Computed values

At the HSE06 level, MgHgTe2 (#115) (biaxially strained by -0.5% in the (001) plane) shows a lowest optical phonon frequency at Γ (imaginary shown as negative) of 34.27 1/cm.
According to HSE06, Au3Ag (#139) has a volume of 17.6 Å³ per atom.
According to r²SCAN-L, Cs3NaAu4 (#221) has a heat of formation of -0.28 eV per atom.
At the rSCAN level, Ti2Nb2VN5 (P3m1) shows an electronic density of states near the Fermi level (within about 0.2 eV) of 0.493 states/eV per atom.
According to PBEsol, Pt3Pd3Ge2Si (Amm2) has a Debye temperature Θ_D from the average sound velocity of 270.8 K.
According to HSE06, W2Al (I4/mcm) has a lowest optical phonon frequency at Γ (imaginary shown as negative) of 97.26 1/cm.
At the rSCAN level, Cr3Si-type Nb3Pt shows a volume of 17.2 Å³ per atom. Experiment gives Nb3Pt (Pm-3n) a volume of 16.96 Å³/atom (diffraction).
At the HSE06 level, Ti6AgGe (#187) (same cell size and shape as Ti6AgSn) (remark: doubtful: the average over energy may be far from the value at the Fermi level itself, and can even change the other way) shows an electronic density of states near the Fermi level (within about 0.2 eV) of 0.712 states/eV per atom.
At the HSE06 level, FrBiBr6 (#148) (biaxially strained by +0.75% in the (11-20) plane) shows a volume of 40.9 Å³ per atom.
At the PBEsol level, Ru2PtNi (#65) (biaxially strained by +1.6% in the (100) plane) shows a λ_ep of 0.636 and an electronic mean free path ℓ at 300 K of 3.251 nm.
According to PBEsol, Hf2RhCu (#123) (remark: without LO-TO splitting) has a highest Γ-point phonon frequency of 161 1/cm.
According to CAM-B3LYP, AlBAs2 (#160) (-3% [1-100] uniaxial strain, lateral dimensions fixed) has a computed E_g (direct) of 4.521 eV, a strain energy of 12.25 meV per atom and a σ (uniaxial, tension positive) of -6.115 GPa.
At the AM05 level, MgAg2SnSe4 (#121) (biaxially strained by -0.5% in the (100) plane) shows a strain energy of 0.179 meV per atom and a half-trace of the in-plane stress tensor (compression negative) of -0.195 GPa.
At the PBEsol level, In2PAs (#156) (remark: without LO-TO splitting) shows a highest Γ-point phonon frequency of 320 1/cm.
According to PBEsol+SOC, TaW3Ni2 (#42) has an electronic density of states near the Fermi level (within about 0.2 eV) of 0.934 states/eV per atom.
At the PBEsol level, KCu4P3 (#166) (remark: without LO-TO splitting) shows a highest Γ-point phonon frequency of 342 1/cm.
According to r2SCAN, AgCu5 (#47) has a heat of formation of 0.06 eV per atom.
According to SOGGA, MgPd2Ga (#123) has an electronic density of states near the Fermi level (within about 0.2 eV) of 0.451 states/eV per atom and an average Fermi velocity of 6.307 10⁵ m/s.
According to PBEsol, SrPt2Hg3 (P6/mmm) (+1.12% shear strain between [0001] and [11-20]) has an electronic density of states near the Fermi level (within about 0.2 eV) of 0.408 states/eV per atom, a strain energy of 0.328 meV per atom and a stress in shear of 0.422 GPa.
According to PBEsol, TiNbZn6 (#123) has a heat of formation of -0.19 eV per atom.
At the r2SCAN level, AgAl2AsTe2 (#119) shows an electron effective mass m* of 0.16 mₑ.
At the HSE06 level, Zr2AlC (#160) shows a volume of 17.2 Å³ per atom.
At the PBEsol level, TaNi6Sn (#123) (biaxially strained by +1% in the (110) plane) shows an electronic density of states near the Fermi level (within about 0.2 eV) of 0.591 states/eV per atom, a strain energy of 3.014 meV per atom and a half-trace of the in-plane stress tensor (compression negative) of 3.831 GPa.
According to AM05, VFe2Ni (#123) (pressurized to 2.5 GPa) (remark: doubtful) has an electronic density of states near the Fermi level (within about 0.2 eV) of 0.893 states/eV per atom, an average Fermi velocity of 2.837 10⁵ m/s, a spin polarization P close to the Fermi level of -19.76 % and a highest spin magnetic moment among all atomic sites of 1.551 Bohr magnetons.